Calculated properties

crystal & space group & system & experiment & functional & remark & result \\
\hline
monoclinic strontium aluminum oxide (Sr₂Al₂O₅) & C2/m, #12 & - & - & MACE-MPA-0 (machine-learned potential) & without LO-TO splitting & top optical phonon 708 cm⁻¹ \\
tetragonal Ge₄AsP₃ & I4mm, #107 & at 6 GPa & - & HSEsol & - & volume 16.8 Å³ per atom \\
hexagonal lithium vanadium telluride (LiVTe₂) & P6₃/mmc, #194 & +2% biaxial strain in the (0001) plane, other dimensions held & - & MS2 & - & energy relative to the unstrained cell 6.696 meV/atom; mean in-plane stress, positive in tension 2.585 GPa \\
BaZrS3 & Pm-3m & - & - & DFT (r2SCAN) & without LO-TO splitting & top optical phonon 326 cm⁻¹ \\
orthorhombic Y₂Rh₄Al₃Ga intermetallic & Amm2, #38 & - & - & DFT-PBEsol & - & density of states within about 0.4 eV of the Fermi level 0.483 states/eV per atom; shear modulus (Hill average) 45.10 GPa; Young's modulus (Hill average) 121.0 GPa; highest zone-centre vibration of the computed cell 382.7 cm⁻¹; energy of mixing from YRh2Ga2 and YRh2Al2 in the I4/mmm structure -5.312 meV/atom; Poisson's ratio (Hill average) 0.341 \\
monoclinic PtAu₅ intermetallic & C2/m, #12 & - & - & PET-MAD-S 1.6 (machine-learned potential) & without LO-TO splitting & top optical phonon 148 cm⁻¹ \\
Ge3Si6C & R3m & - & - & DFT (r2SCAN) & - & lattice constant a 3.762 Å; lattice constant c 46.24 Å; density 3.503 g/cm³; mean distance to the nearest neighbour 2.241 Å \\
cubic HfNi₄Cu intermetallic & F4̄3m, #216 & on the lattice of TaNi4Cu & - & HISS+SOC & - & calculated band gap 0.00 eV \\
orthorhombic Sc₄AsSb₃ & Cmmm, #65 & - & - & AM05 & - & density of states within about 0.2 eV of the Fermi level 0.189 states/eV per atom \\
Zr2CAs & R3m & on the lattice of Ti2CAs & - & mBEEF & - & calculated band gap 0.00 eV \\
cubic hafnium silver sulfide (HfAg₃S₄) & P4̄3m, #215 & - & - & DFT-PBEsol & - & bulk modulus 27 GPa \\
cubic nickel indium germanide (NiInGe) & F4̄3m, #216 & - & - & optB88-vdW & - & density of states within about 0.2 eV of the Fermi level 0.385 states/eV per atom; mean Fermi velocity 8.431 10⁵ m/s; shear modulus (Hill average) 27.13 GPa; Young's modulus (Hill average) 73.78 GPa; elastic constant C11 137.2 GPa; elastic constant C12 62.88 GPa \\
NbMo5 & Cmmm & - & - & optPBE-vdW & - & volume 16.2 Å³ per atom \\
GeSn8C & R3m & - & - & hybrid DFT (HSE06) & - & volume 30.0 Å³ per atom \\
tetragonal yttrium nickel silicide (YNi₂Si₂) & I4/mmm, #139 & +1% biaxial strain in the (110) plane & unstrained YNi2Si2 (I4/mmm): volume = 14.97 Å³/atom (diffraction) & OFR2 & - & volume 14.8 Å³ per atom \\
Ba3Pb2SnS6 & C2 & - & - & DFT-PBEsol & - & mean electron mass 0.39 electron masses \\
rhombohedral In₂Al₃N₃P₂ & R3m, #160 & - & - & DFT-PBEsol & - & elastic constant C33 253.0 GPa; elastic constant C44 34.96 GPa; Poisson's ratio (Hill average) 0.320; Vickers hardness (empirical estimate) 6.648 GPa; longitudinal speed of sound in a polycrystal 6.190 km/s; transverse speed of sound in a polycrystal 3.183 km/s \\
rhombohedral sodium copper antimonide (Na₅CuSb₂) & R3̄m, #166 & - & - & PET-OMat-S+D3(BJ) (machine-learned potential) & - & lowest optical phonon at the zone centre (negative if imaginary) 37.40 cm⁻¹; mean lattice thermal conductivity at 300 K 0.783 W/(m K); lattice thermal conductivity across the c axis at 300 K 0.782 W/(m K); lattice thermal conductivity along the c axis at 300 K 0.785 W/(m K); mean lattice thermal conductivity at 300 K with a single isotope of each element 0.783 W/(m K) \\
trigonal rubidium cadmium bismuth fluoride (RbCdBiF₆) & P312, #149 & - & - & SevenNet-0 (machine-learned potential) & - & volume 21.8 Å³ per atom \\
orthorhombic Nb₅Pt₃ intermetallic & Cmmm, #65 & - & - & hybrid DFT (HSE06) & - & bulk modulus 228 GPa \\
NaLiBe2Sb2 & P-3m1 & - & - & PET-OMat-S (machine-learned potential) & - & shear modulus (Hill average) 19.36 GPa; Young's modulus (Hill average) 49.27 GPa; elastic constant C11 106.4 GPa; elastic constant C12 22.96 GPa; elastic constant C13 16.57 GPa; elastic constant C33 38.75 GPa \\
PbZn3Se3Te & R3m & - & - & hybrid DFT (HSE06) & - & mean electron mass 0.60 electron masses \\
delafossite CuInO₂ & - & +3.6% shear strain between [11-20] and [1-100] & unstrained CuInO2 (3-layer polytype, R-3m): highest zone-centre phonon = 678 cm⁻¹ (powder, Raman) & DFT (LDA) & without LO-TO splitting & top optical phonon 676 cm⁻¹ \\
orthorhombic strontium gold silicide (Sr₂Au₃Si) & Pmm2, #25 & - & - & hybrid DFT (HSE06) & - & volume 25.1 Å³ per atom \\
Mo2Sn3Sb & Fmm2 & - & - & DFT-PBEsol & - & density of states within about 0.2 eV of the Fermi level 0.503 states/eV per atom; shear modulus (Hill average) 81.34 GPa; Young's modulus (Hill average) 202.7 GPa; Poisson's ratio (Hill average) 0.246; longitudinal speed of sound in a polycrystal 5.139 km/s; transverse speed of sound in a polycrystal 2.982 km/s \\
BiAlPAs & R3m & - & - & DFT-PBEsol & - & volume 26.9 Å³ per atom \\
YSc2InN4 & Cmmm & - & - & PET-OMAD-S (machine-learned potential) & without LO-TO splitting & top optical phonon 623 cm⁻¹ \\
cubic Ta₃Ir intermetallic & Pm3̄n, #223 & - & - & DFT (LDA) & - & volume 16.4 Å³ per atom \\
orthorhombic Ti₂WAl₃ intermetallic & Cmmm, #65 & - & - & DFT-PBEsol & - & bulk modulus 143 GPa \\
CaPd2Ga3 & P6/mmm & - & - & DFT-PBEsol & - & bulk modulus 103 GPa \\
B2Al3P3Sb2 & R3m & - & - & AM05 & - & density of states within about 0.2 eV of the Fermi level 0.134 states/eV per atom \\
monoclinic ZnSiPSb & Cc, #9 & +1.5% biaxial strain in the (001) plane & - & CHGNet 0.3.0 (machine-learned potential) & - & volume 23.7 Å³ per atom \\